DFT results

Cd₄S₃Se (space group P3m1), phosphorus incorporated on the selenium sublattice, x_P = 25% by HSE06 → computed gap between filled and empty levels 0.000 eV
HfZrO4 (space group C2/m) by GGA-PBE → formation energy -3.4 eV/atom
SnSi₂Ge₃ (space group Imm2), (010) surface, 6.1-Å-thick slab passivated with hydrogen by LDA → electron affinity 3.2 eV
NbYO₄ (space group P2/c), neutral hydrogen interstitial, 24-atom host supercell, chemical potentials taken from the elemental phases by GGA-PBEsol → formation energy 1.6 eV
CdTl₄OCl₄ (space group I4/mmm), neutral vacant thallium site, simulation box of 30 atoms by WC → net spin moment of the cell 1 μB, largest spin moment on one atom 0.252 μB
TiN, oxygen incorporated on the nitrogen sublattice, 1 out of 16 by GGA-PBEsol → density of states within about 0.4 eV of the Fermi level 0.391 states/eV per atom
C15 Al₂Ca (space group Fd3̄m), neutral vacant calcium site, in the aluminum-rich limit, using a cell of 24 atoms by revTPSS (remark: doubtful: it includes the strain energy of another functional's geometry) → formation energy 1.5 eV
cubic BaF₂ (space group Fm3̄m), (111) surface, 18.0 Å thin film by GGA-PBE → ionization potential 7.2 eV
1T-TiS₂, (0001) biaxial strain, ε_∥ = +3% by GFN1-xTB (tight binding) (remark: doubtful: it relaxed to a cell whose proportions differ from the given one's by over 8%) → density of states within about 0.4 eV of the Fermi level 0.580 states/eV per atom
Zn₄Li₄As₃P (space group P4̄3m), silicon incorporated on the phosphorus sublattice, 1 out of 4 by GGA-PBEsol → computed widest gap near the Fermi level 0.651 eV, computed gap between filled and empty levels 0.000 eV
Ti₂SrBaO₆ (space group Fm3̄m) by HSE06 → computed band gap 3.2 eV [experimental value: Ti2SrBaO6 (alloy, Pm-3m): band gap 3.46 eV (film, optical absorption edge)]
SnGeO₄ (space group P4̄2₁m), (100) surface, 6.9 Å thin film by r²SCAN → mean distance to the nearest neighbour 1.884 Å, distance between the film's outermost nuclei 6.683 Å, shortest distance between two atoms 1.801 Å
antifluorite Li₂Te, (111) surface, 11.2 Å thin film by SCAN (remark: doubtful: it includes the strain energy of another functional's geometry) → surface energy 0.3 J/m2
Sn₂GeSiO₈ (space group C2/m) by GGA-PBEsol → hole mass (harmonic mean over directions) 1.404 m_e
Al₂PAs (space group R3m), (112̄0) surface, 9.9 Å thin film by GGA-PBEsol (remark: doubtful: it includes the strain energy of another functional's geometry) → surface energy 0.9 J/m2
2H-SiC, (101̄0) surface, 10.7-Å-thick slab passivated with hydrogen by PET-OMAD-S (machine-learned potential) → surface energy relative to the bulk and H2 molecules -0.027 J/m²
KGeI₃ (space group R3m) by GGA-PBEsol → electron effective mass 0.21 m_e
InSc₂BiN₄ (space group P4/mmm), neutral vacant nitrogen site (next to 2 In and 4 Sc), simulation box of 32 atoms by GGA-PBEsol → density of states within about 0.4 eV of the Fermi level 0.239 states/eV per atom
Co (space group Fm-3m) by EAM (force field) → volume 11 Å³/atom [experimental value: volume 11.13 Å³/atom (diffraction)]
Sc₄YN₅ (space group I4/m), (110) surface, 5.1 Å thin film by GGA-PBE → computed smallest direct gap 1.290 eV
CaC2-type LaC₂, nitrogen incorporated on the carbon sublattice, 1 out of 16 by SevenNet-0 (machine-learned potential) → substitution energy -1.3 eV
Ta2SiC (space group P4/mmm) by r²SCAN → transverse speed of sound in a polycrystal 3.256 km/s, elastic Debye temperature 447.3 K
SnTi₃Se₈ (space group P3̄m1), free-standing 2D crystal, 1 layer thick by LDA → cleavage energy 0.3 J/m2
Cd₃SeTe₂ (space group P3m1) by Stillinger-Weber (force field) → volume 32 Å³/atom
B2PN (space group P-4m2) by HSE06 → computed band gap 1.4 eV
Co₄Ti₃ZrSb₄ (space group P4̄3m) by r²SCAN → formation energy -0.7 eV/atom
MoW₃ (space group R3̄m), (0001) surface, 4.6 Å thin film by GGA-PBE → surface energy 3.4 J/m2
GeGa₂Sb₂Te₇ (space group P3m1) by r2SCAN+rVV10 → density of states within about 0.4 eV of the Fermi level 0.297 states/eV per atom
WTeMoO9 (space group Amm2) by PET-OMAD-S (machine-learned potential) → volume 14 Å³/atom
NiRuSi₄, (101)-oriented slab, ≈13-Å-thick layer, film plane {111} in the underlying cubic frame by GGA-PBEsol → density of states within about 0.2 eV of the Fermi level 0.327 states/eV per atom
PbSnGe₂Se₄ (space group Pm) by r²SCAN → electron effective mass 0.37 m_e
Al₂AsBi (space group P3m1), (112̄0) surface, 4.2 Å thin film by GGA-PBE → ionization potential 5.0 eV